DFT results

compound	space group	functional	remark	result	experiment
ordered ZnGe₀.₅Si₀.₅N₂	I4̄	HSE	-	calculated smallest direct band-gap energy Eg,dir 3.99 eV; calculated Eg (with SOC) 3.97 eV	-
GeSi4	Pnma	HSE06+D3	-	calculated smallest direct band-gap energy Eg,dir 1.17 eV; calculated Eg (with SOC) 0.95 eV; theoretical density 3.07 g cm⁻³; decomposition energy (negative if stable) 7 meV atom⁻¹	Si0.8Ge0.2 (alloy, amorphous): optical gap = 1.62 eV (film, hydrogenated (a-Si1-xGex:H), glow discharge)
alpha-SnSe	Pnma	HSE	-	calculated smallest direct band-gap energy Eg,dir 1.04 eV; theoretical density 5.99 g cm⁻³; decomposition energy (negative if stable) 7 meV atom⁻¹	smallest direct gap = 1.05 eV (orthorhombic layered Pmcn, 300 K, polarised white-light reflection/transmission), density = 6.17 g/cm³ (273 K)
(NO₂)SbF₆	Cmmm	HSE	-	calculated smallest direct band-gap energy Eg,dir 6.16 eV	-
Mo5Si3Te3Se7S6	Pm	HSE	-	calculated smallest direct band-gap energy Eg,dir 1.77 eV; calculated Eg (with SOC) 1.60 eV	-
CuPt-ordered In₀.₅Ga₀.₅Sb	-	HSE	-	calculated smallest direct band-gap energy Eg,dir 0.16 eV	In0.5Ga0.5Sb (alloy, F-43m): band gap = 0.43 eV
BiAl₂S₄	P4/nnc	r²SCAN	-	calculated smallest direct band-gap energy Eg,dir 3.08 eV	-
ZnSn₃O₄	Fm3̄m	HSE	-	calculated smallest direct band-gap energy Eg,dir 1.47 eV; calculated Eg (with SOC) 1.14 eV; theoretical density 6.25 g cm⁻³; decomposition energy (negative if stable) 107 meV atom⁻¹	-
GaSe2	P21/c	HSE	-	calculated smallest direct band-gap energy Eg,dir 1.17 eV; calculated Eg (with SOC) 1.17 eV	-
LiIn₄AlSe₃S₅	R3m	HSE	-	calculated smallest direct band-gap energy Eg,dir 1.49 eV	-
K₂AgAuS₂	P2₁/c	r2SCANh	-	calculated smallest direct band-gap energy Eg,dir 3.07 eV; calculated Eg (with SOC) 2.91 eV; theoretical density 3.94 g cm⁻³; decomposition energy (negative if stable) -4 meV atom⁻¹	-
ordered Mg₀.₅Cd₀.₅S	P3m1	HSE	-	calculated smallest direct band-gap energy Eg,dir 2.44 eV	-
Zn12GaAl3Sb8Te10	P1	r²SCAN	-	calculated smallest direct band-gap energy Eg,dir 1.31 eV	-
ScRuNOF₆	Imm2	HSE	-	calculated smallest direct band-gap energy Eg,dir 4.10 eV	-
MnSc2Se2S2	Cm	HSE	-	calculated smallest direct band-gap energy Eg,dir 1.81 eV; theoretical density 4.00 g cm⁻³; decomposition energy (negative if stable) 35 meV atom⁻¹	-
B1 AlN	-	r²SCAN	-	calculated smallest direct band-gap energy Eg,dir 6.53 eV	AlN (F-43m): smallest direct gap = 5.93 eV (film, spectroscopic ellipsometry)
BiCdO₃	R3	r2SCANh	-	calculated smallest direct band-gap energy Eg,dir 2.41 eV; theoretical density 8.60 g cm⁻³; decomposition energy (negative if stable) 28 meV atom⁻¹	-
CsDyZnTe₃	Cmcm	HSE	4f levels left out	calculated smallest direct band-gap energy Eg,dir 2.09 eV; calculated Eg (with SOC) 1.83 eV	band gap = 2.12 eV (approximate value), band gap = 2.12 eV (orthorhombic, approximate)
CaHgTi2O6	Cmcm	r2SCANh	-	calculated smallest direct band-gap energy Eg,dir 3.33 eV; calculated Eg (with SOC) 3.32 eV; theoretical density 6.45 g cm⁻³; decomposition energy (negative if stable) 32 meV atom⁻¹	-
Na₄Tl₄Al₆Si₆O₂₄BrF	P2	HSE	-	calculated smallest direct band-gap energy Eg,dir 4.66 eV	-
Cs₅ScWO₄(BO₃)₂	P2₁	r²SCAN	-	calculated smallest direct band-gap energy Eg,dir 3.26 eV	-
SrIn₂P₂	P6₃/mmc	HSE	-	calculated smallest direct band-gap energy Eg,dir 0.94 eV	-
LiMoO2	P-1	HSE	-	calculated smallest direct band-gap energy Eg,dir 1.91 eV	-
TlNbO₃	P4mm	HSE	-	calculated smallest direct band-gap energy Eg,dir 3.48 eV	-
Si2TeS	P21	HSE	-	calculated smallest direct band-gap energy Eg,dir 1.26 eV	-
CuAl₄O₈H₃	R3̄m	HSE	-	calculated smallest direct band-gap energy Eg,dir 4.19 eV	-
ordered Cd₀.₅Zn₀.₅P₂	C2	HSEsol	-	calculated smallest direct band-gap energy Eg,dir 2.34 eV; calculated Eg (with SOC) 1.96 eV; theoretical density 3.87 g cm⁻³; decomposition energy (negative if stable) 45 meV atom⁻¹	-
Hg₃O₂	Cc	HSE	-	calculated smallest direct band-gap energy Eg,dir 2.42 eV	-
YZr₂Co₂NiSb₃	P3m1	HSE	-	calculated smallest direct band-gap energy Eg,dir 1.22 eV	-
WSeS	Cm	HSE	-	calculated smallest direct band-gap energy Eg,dir 2.05 eV	WSeS (alloy, P63/mmc): optical gap = 1.77 eV (1 layer, micro-photoluminescence peak)
Cu₂WO₄	P1̄	HSE	-	calculated smallest direct band-gap energy Eg,dir 2.35 eV	Cu2WO4 (P1): band gap = 1.97 eV (powder, diffuse reflectance)
HgSe₇	P3₁21	HSE	-	calculated smallest direct band-gap energy Eg,dir 1.99 eV	-